Computed values

* triclinic CH8N4O4Te (P-1), (100)-plane biaxial strain: +2%, cell clamped out of plane: rVV10 energy relative to the unstrained cell 1.166 meV/atom, mean in-plane stress, positive in tension 0.944 GPa
* cubic DyPbPd2 (Fm-3m): TM magnetic moment 1.20 μB/atom
* α-lithium nitride, +1% (0001) biaxial strain: PBEsol (remark: doubtful) static dielectric constant 11.4 [measured: unstrained Li3N (P6/mmm): static permittivity 6 (along c, infrared reflectivity)]
* Tl2SnH5F (I4mm): AM05 calculated smallest direct gap 1.496 eV